DFT results

[PBEsol] Li2ZnHfS4 [P-42m]: shear modulus (Hill average) = 14.23 GPa, Young's modulus (Hill average) = 38.53 GPa, elastic constant C11 = 59.96 GPa, elastic constant C12 = 42.83 GPa, elastic constant C13 = 34.94 GPa, elastic constant C33 = 52.62 GPa
[HSE06] MoRh3Al2 [P4/mmm], (110) surface, 4.0 Å film (remark: doubtful: it includes the strain energy of another functional's geometry): surface energy = 2.41 J/m²
[PBEsol] FeNb₆Ru [Pm3̄, cubic]: volume = 16.2 Å³ per atom
[vdW-DF2] CoGe₂Pt [P2₁/m, monoclinic], Ru substitutional on Co, site fraction 1/8 (remark: doubtful: it includes the strain energy of another functional's geometry): substitution energy = 0.04 eV
[PBEsol] AgSnTe₃Y [P2₁/m, monoclinic], (110) surface, 7.6 Å slab: ionization potential = 4.92 eV
[DD-r2SCANH] AgCNO [Cmcm, orthorhombic]: calculated widest gap near the Fermi level = 4.251 eV, calculated gap between filled and empty levels = 4.251 eV [experiment: optical gap 4.0 eV (optical)]
[HISS] Fe2Zr3Si4 [C2/m], (010) surface, 5.8 Å film: density of states within about 0.2 eV of the Fermi level = 0.301 states/eV per atom, spin polarisation near the Fermi level = -8.23 %, largest spin moment on one atom = 2.949 μB
[HSE06] SrZn3 [Pmmn], (100) surface, 6.4 Å film: calculated band gap = 0.00 eV